r²SCAN+rVV10 run on indium(I) chloride (InCl) [No. 221] finished: cell volume per atom = 26.8 Å^3/atom; vs measured: InCl (P213): volume = 29.56 Å³/atom (diffraction)
r²SCAN+rVV10 run on Cd4SeS3 [Pmn21] finished: mass density = 5.02 g/cm^3, energy above the lowest-energy combination of other phases = 2 meV/atom, cohesion energy = 2.93 eV atom⁻¹
r²SCAN+rVV10 run on ErTlTe2 [No. 166] finished: elongation of the equilibrium crystal shape = 1, equilibrium morphology flatness = 1.48, dominant facet family's share of the equilibrium crystal shape (ECS) area = 56 %, Wulff-averaged surface energy = 0.42 J/m2, formation energy at a particle size of 5 nm = -1.096 eV atom⁻¹, Wulff shape sphericity Ψ = 0.86
an optimally tuned hybrid with spin-orbit coupling run on BeSiAs2 [No. 115] finished: calculated Eg = 1.36 eV
RPBE run on CoNi2 [P63/mmc], (0001) surface (remark: on (0001), next to Ni) finished: RPBE activation energy for H2S dissociation from the gas phase = 0.03 eV, RPBE energy barrier for H2S dissociation from the molecularly adsorbed state = 0.15 eV, DFT-RPBE transition state energy for dissociative chemisorption of H2S = 0.03 eV, RPBE energy of H2S fragments coadsorbed on neighboring sites = -1.00 eV
r²SCAN+rVV10 run on LaDyO2Cl2 [P4/nmm] finished: mass density = 6.26 g/cm^3, energy above the lowest-energy combination of other phases = 19 meV/atom
r²SCAN run on TaIrB [Pnma] finished: mass density = 17.03 g/cm^3, energy above the lowest-energy combination of other phases = 125 meV/atom, cohesion energy = 7.74 eV atom⁻¹, N(EF) = 0.48 per eV per atom
r²SCAN run on Sc2GeN(10-10) surface [No. 194] finished: surface energy σ = 1.26 J/m2
r²SCAN run on Ta2TiO7 [No. 15] finished: E_form = -3.15 eV atom⁻¹
r²SCAN+rVV10 run on LaBaSbS2 [No. 129] finished: cell volume per atom = 28.4 Å^3/atom
r²SCAN run on Al4NiFeMn2 [No. 12] finished: calculated Eg = 0.00 eV
r²SCAN+rVV10 run on InPb5Cs6Br18(11-1) surface [No. 1] finished: surface energy σ = 0.24 J/m2
r²SCAN+U run on Ga2Mg5La10Ge3O29 [No. 1] finished: mass density = 6.54 g/cm^3, energy above the lowest-energy combination of other phases = 33 meV/atom
the study of a defect (r²SCAN+rVV10, against HSE06's band edges) run on WTeSe [No. 62], H interstitial finished: defect formation energy for a midgap Fermi level, minimized over the allowed atomic chemical potentials = 1.30 eV
r²SCAN+rVV10 run on Cs2F [No. 194] finished: E_form = -1.80 eV atom⁻¹
r²SCAN+rVV10 run on PtTe3 [No. 164] finished: mass density = 9.04 g/cm^3, cohesion energy = 3.68 eV atom⁻¹, N(EF) = 0.248 per eV per atom
r²SCAN run on RhNiPrAs2(100) surface [No. 129] finished: E_vac − EF = 4.04 eV
r²SCAN+rVV10 run on La3CBi [Pm-3m], (310) surface (remark: perhaps lowered by a distortion) finished: surface energy σ = 0.88 J/m2
HSE06+D3 run on BaCaCuGaO3S [P4/nmm] finished: cell volume per atom = 14.0 Å^3/atom
r²SCAN+U run on Cu31YO48 [No. 146] finished: E_form = -0.54 eV atom⁻¹
r²SCAN+rVV10 run on vanadium dioxyfluoride (VO2F) [No. 54] finished: E_form = -2.65 eV atom⁻¹
r²SCAN run on Ac2Co [Pnma] finished: modulus of elasticity in shear = 14 GPa, Young modulus = 37 GPa
r²SCAN run on Ga4ZrTm(103) surface [No. 44] finished: r2SCAN molecular adsorption energy of N2 = -0.86 eV
r²SCAN run on In2ZnGeN4 [No. 121] finished: cell volume per atom = 13.4 Å^3/atom